Simulation summary

trigonal Ti₃CN₂ (P3̄m1, no. 164) | PBE | formation enthalpy: -1.5 eV per atom
SnGe5C6 (Cm) | SCAN | harmonic average of the effective mass of holes over crystal directions: 0.347 m_e
tetragonal Sc₂GaAlN₄ (110) surface (P4/mmm, no. 123), 6.5 Å film | PBEsol | computed energy band gap: 0.3 eV
orthorhombic copper germanium selenide (010) surface, 5.9 Å film | PBEsol | computed energy band gap: 0.0 eV; vs experimental value: bulk Cu2GeSe3 (Imm2): band gap 0.8 eV (thermal gap)
LaCu2Ge2 (I4/mmm), (100) surface, 6.4 Å film | rev-vdW-DF2 (remark: doubtful: it includes the strain energy of another functional's geometry) | surface energy σ: 1.4 J/m^2
Sb₄S₃Te₃, Bi at the Te position (Bi(Te)) (site 1 of 3) in a sheet, 1 in 6 | PET-OMat-S (machine-learned potential) | energy of substitution: 1.2 eV
monoclinic Ni₇PtGeSi₃ (Pm, no. 6) | LDA | formation enthalpy: -0.6 eV per atom
columbium | LDA | mean atomic volume: 17 Å³ per atom; vs experimental value: volume 17.98 Å³/atom (diffraction)